Computed values

Pb$_2$MgSnSe$_4$ (space group P2/m); PET-OMAD-S (machine-learned potential); volume 25.9 Å³/atom
Sr$_3$Sn$_2$O$_7$ (space group Cmmm); AK13; mean electronic relative permittivity 3.559; long-wavelength refractive index (mean over directions) 1.887
FrInTe2 (space group P63/mmc); LDA (remark: without LO-TO splitting); highest zone-center phonon 161 cm-1
LiPbSb (space group P4/nmm); PBEsol; elastic constant C33 68.38 GPa; elastic constant C44 22.28 GPa; Poisson's ratio (Hill average) 0.228; longitudinal speed of sound in a polycrystal 3.243 km/s; transverse speed of sound in a polycrystal 1.925 km/s; elastic Debye temperature 217.1 K
Sc$_6$YBiO$_{12}$ (space group R$\bar{3}$); HSE06+BSE; binding energy of the lowest direct exciton 0.542 eV; energy of the lowest bright exciton 3.623 eV; refractive index at 589 nm with excitons 2.263
cubic titanium dioxide (space group Fm$\bar{3}$m); rSCAN (remark: doubtful: it includes the strain energy of another functional's geometry); formation energy -3.04 eV/atom [experimental value: TiO2 (tetragonal (γ)): formation enthalpy = -944 kJ/mol (298 K)]
alpha-krypton difluoride (space group I4/mmm); rVV10; volume 18.3 Å³/atom
molybdenum trisulfide (MoS$_3$) (space group Imma), biaxial ε$_∥$ = +1%, (001) plane; GFN1-xTB (tight binding) (remark: without LO-TO splitting); highest zone-center phonon 413 cm-1
MgCu2SnTe4 (space group I-4); PET-MAD-S 1.6 (machine-learned potential); volume 30.0 Å³/atom
LaCuSnS$_3$ (space group P2$_1$/m); PBEsol; volume 22.8 Å³/atom
HfSi$_2$C$_3$ (space group Pmm2); PBEsol (remark: without LO-TO splitting); highest zone-center phonon 812 cm-1
SrAg$_2$ (space group C2/m); LDA; volume 23.4 Å³/atom [experimental value: SrAg2 (Imma): volume = 25.57 Å³/atom (diffraction)]